DFT results

tetragonal silver zinc phosphate (space group I4̄), +1.6% equibiaxial strain in (001)
functional: r2SCAN+D3(BJ)
average volume per atom: 14.0 Å3/atom
lab value: unstrained AgZnPO4 (P21/c): volume = 14.08 Å³/atom (296 K, diffraction)

rhombohedral Cd₃MgS₂Te₂ (space group R3m)
functional: r2SCAN meta-GGA
average volume per atom: 29.6 Å3/atom

monoclinic CuBSSe (space group Cc)
functional: HSE06 hybrid DFT
E_form: -0.35 eV atom⁻¹

tetragonal CaPdAuGa₂ (space group I4̄m2)
functional: PET-OMat-S (machine-learned potential)
average volume per atom: 20.3 Å3/atom